Simulation summary

## Co2RuPd2Si5 (P4mm)
PBE results
remark: doubtful: it includes the strain energy of another functional's geometry
enthalpy of formation: -0.33 eV per atom

## CsYTi2O6 (P4/mmm)
WC results
calculated electronic band gap: 1.47 eV

## TaSF2 (P4/mmm), -1% biaxial strain in the (001) plane
PET-MAD-S 1.6 (machine-learned potential) results
strain energy: 3.378 meV atom⁻¹
mean in-plane stress σ_∥ (positive = tensile): -2.881 GPa

## hcp Tl
PBEsol results
cell volume per atom: 28.7 Å3/atom
expt.: volume = 28.57 Å³/atom (297 K, diffraction)

## SrMgPt6O8 (Pm-3), on the lattice of CaMgPt6O8
TPSS results
remark: doubtful
DOS within ~0.4 eV of E_F: 0.217 states/eV per atom

## Al3AsSb2 (P3m1)
PBEsol+D3 results
bulk modulus B_0: 61 GPa

## TiNb3Co4 (P4/mmm), -1% biaxial strain in the (001) plane
LDA results
DOS within ~0.2 eV of E_F: 1.642 states/eV per atom
maximum site-projected spin moment: 0.002 μ_B

## Ga2AlSb3 (P63mc)
PET-OMat-S (machine-learned potential) results
cell volume per atom: 30.1 Å3/atom

## PdTaNbS6, nanosheet, +3% uniaxial strain along a shortest lattice vector
PBE results
in-plane lateral strain: -0.414 %

## CdSnO3 (R32)
PBE+D3(BJ) results
remark: doubtful: the gap is so narrow that the bands may be inverted
harmonic average of the effective mass of holes over crystal directions: 1.718 m0

## Y2Ge2O5 (P-3m1)
PBE results
harmonic average of the effective mass of holes over crystal directions: 1.544 m0

## Hf2CSi (R-3m), at 4 GPa
MACE-MPA-0 (machine-learned potential) results
cell volume per atom: 15.2 Å3/atom

## K2VCS (P-6m2)
LDA results
enthalpy of formation: 0.18 eV per atom

## In3SbP2 (I-4m2), -1.5% biaxial strain in the (110) plane, other dimensions held
WC results
remark: doubtful: the gap is so narrow that the bands may be crossed or inverted
calculated direct band gap: 0.067 eV

## rhombohedral Sb (R-3m), -2.4% biaxial strain in the (0001) plane
r2SCAN results
remark: doubtful: the k-mesh, or the interpolation on it, may be too coarse
DOS within ~0.2 eV of E_F: 0.147 states/eV per atom

## TaW2MoS8 (Pmm2)
PBE results
DOS within ~0.4 eV of E_F: 0.216 states/eV per atom

## InAlSb2 (R3m)
PET-MAD-S 1.6+D3(BJ) (machine-learned potential) results
cell volume per atom: 31.6 Å3/atom

## Tl3GeF7 (P4/mbm), -0.8% biaxial strain in the (001) plane
PBEsol results
cell volume per atom: 16.9 Å3/atom

## Ga3AlN3Sb (P3m1)
PBEsol results
calculated electronic band gap: 0.00 eV

## PbSi5N8 (R-3m), on the lattice of GeSi5N8
PBE results
bulk modulus B_0: 361 GPa

## La2Au4CdGe (R-3m)
LDA results
DOS within ~0.2 eV of E_F: 0.471 states/eV per atom

## cubic perovskite CsGeBr3
r2SCAN results
calculated electronic band gap: 0.75 eV

## HgZnS2 (P3m1), +0.5% biaxial strain in the (10-10) plane
PBEsol results
strain energy: 0.320 meV atom⁻¹
mean in-plane stress σ_∥ (positive = tensile): 0.515 GPa

## Ni3InBi (P-6m2)
LDA results
DOS within ~0.2 eV of E_F: 0.672 states/eV per atom